{"compound": "ordered HgS0.5Se0.25Te0.25", "space_group": "P3m1", "method": "DFT (PBEsol)", "volume per atom [Å³/atom]": 28.4}
{"compound": "PbSe2", "space_group": "Pa-3", "method": "GFN1-xTB (tight binding)", "volume per atom [Å³/atom]": 27.4}
{"compound": "GeAsSe", "space_group": "Pnna", "system": "+3% (001) biaxial strain", "method": "r²SCAN+D3(BJ)", "volume per atom [Å³/atom]": 26.4, "experiment": "unstrained GeAsSe (Pnna): volume = 24.94 Å³/atom (diffraction)"}
{"compound": "TaW2N3", "space_group": "R32", "method": "SOGGA", "volume per atom [Å³/atom]": 10.2}
{"compound": "CoCu8", "space_group": "I4/mmm", "method": "EAM (force field)", "volume per atom [Å³/atom]": 11.8}
{"compound": "NOClF4", "space_group": "I4cm", "system": "pressure: 1.5 GPa", "method": "PET-OMAD-S+D3(BJ) (machine-learned potential)", "volume per atom [Å³/atom]": 13.2}
{"compound": "Hf2TiS2Se4", "space_group": "C2/m", "method": "rev-vdW-DF2", "volume per atom [Å³/atom]": 23.2}
{"compound": "CaMnSi2O6", "space_group": "R-3", "system": "-2% uniaxial strain along [11-20]", "method": "hybrid DFT (HSE06)", "volume per atom [Å³/atom]": 12.7, "experiment": "unstrained CaMnSi2O6 (C2/c): volume = 11.65 Å³/atom (diffraction)"}
{"compound": "Ca5TeSe4", "space_group": "Immm", "system": "at 1 GPa", "method": "BLYP", "volume per atom [Å³/atom]": 28.3}
{"compound": "ZrFeRhGa", "space_group": "F-43m", "system": "at 6 GPa", "method": "PET-OMAD-S (machine-learned potential)", "volume per atom [Å³/atom]": 13.8}
{"compound": "RhSn2", "space_group": "I4/mcm", "system": "+1% (001) biaxial strain", "method": "r²SCAN+D3(BJ)", "volume per atom [Å³/atom]": 19.6, "experiment": "unstrained RhSn2 (I4/mcm): volume = 19.25 Å³/atom (diffraction)"}
{"compound": "HfMoSe2Te2", "space_group": "P-6m2", "method": "rVV10", "volume per atom [Å³/atom]": 25.7}
{"compound": "CaSn4", "space_group": "I4/mmm", "method": "PET-MAD-S 1.6 (machine-learned potential)", "volume per atom [Å³/atom]": 30.1}
{"compound": "BaZnGa2Mg", "space_group": "I-4m2", "method": "DFT-LDA", "volume per atom [Å³/atom]": 22.2}
{"compound": "Ge3Si6C", "space_group": "R3m", "method": "GFN1-xTB (tight binding)", "volume per atom [Å³/atom]": 20.3}
{"compound": "Ca4ZnAl", "space_group": "P4/mmm", "method": "DFT (PBEsol)", "volume per atom [Å³/atom]": 29.5}